PET-OMAD-S (machine-learned potential) run on orthorhombic SiGe [Imm2], under biaxial strain of -1.5% in the (100) plane (remark: without LO-TO splitting) finished: top zone-centre optical mode = 491 1/cm; vs expt.: Si0.5Ge0.5 (diamond-type random alloy, Fd-3m): highest zone-centre phonon 490 cm⁻¹ (film, 300 K, Raman scattering)
PET-OMat-S (machine-learned potential) run on rhombohedral PbCdSSe [R3m], at 2 GPa (remark: without LO-TO splitting) finished: top zone-centre optical mode = 209 1/cm